First-principles data

Compound  Symmetry  Case  Method  Cell volume per atom [Å³/atom]  observed
K2CaI3Br  Cm, #8  -  SevenNet-l3i5+D3(BJ) (machine-learned potential)  38  -
CdZn2S3  I-4m2, #119  +0.75% biaxial strain in the (001) plane  Stillinger-Weber (force field)  21  -
CaAuCuSi2  F222, #22  -  r2SCAN+D3(BJ)  17  -
MgGeN2  P3m1, #156  -3% uniaxial strain along [0001]  PET-MAD-S 1.6 (machine-learned potential)  12  -
Sc2CO  R-3m, #166  -  DFT (PBEsol)  13  -
Cu5Si  R32, #155  -  MACE-MPA-0 (machine-learned potential)  12  -
Sr2RuGaN  P4/mmm, #123  -  r2SCAN meta-GGA  22  -
La2Sn2Te  R-3m, #166  -  HSEsol+SOC  31  -
CsHF2  R-3m, #166  -  DFT (PBEsol)  23  -
Ba3P2O2Se6  P-3m1  -  r2SCAN meta-GGA  28  -
Ca6CuAu2Bi3  Immm, #71  -  vdW-DF3-opt2  26  -
K3ZnF6  P-1, #2  +3% biaxial strain in the (001) plane  r2SCAN meta-GGA  16  -
Ca2ScWO6  C2/m  -  DFT-LDA  12  -
orthorhombic KNbO3  -  +0.8% biaxial strain in the (010) plane  PET-OMat-S+D3(BJ) (machine-learned potential)  14  unstrained KNbO3 (Amm2): volume 12.94 Å³/atom (diffraction)
WO2  Fm-3m, #225  -  DFT (PBEsol)  10  WO2 (P21/c): volume 11.09 Å³/atom (diffraction)
Sc6O  P-31m, #162  at 1.5 GPa  DFT (PBEsol)  20  -
Al3Ga2P3Se3  Pmm2, #25  -  rSCAN  23  -
GaPS3Se  P1, #1  -  r2SCAN meta-GGA  24  -
SrMgGa3  I-4m2, #119  -  vdW-DF3-opt1  22  -
TaMoRuPt  Pmmm, #47  -  r2SCAN+SOC  15  -
Ta4CuPtAl4  Amm2, #38  -  HSE06 hybrid DFT  16  -
ordered In0.4Ga0.6N  I-4m2, #119  -  r2SCAN+D4  13  -
Ti2AlN  C2/m, #12  -  SevenNet-0 (machine-learned potential)  13  -
HfTaNbC3  Imm2, #44  -1.5% uniaxial strain along [100]  DFT (PBEsol)  11  -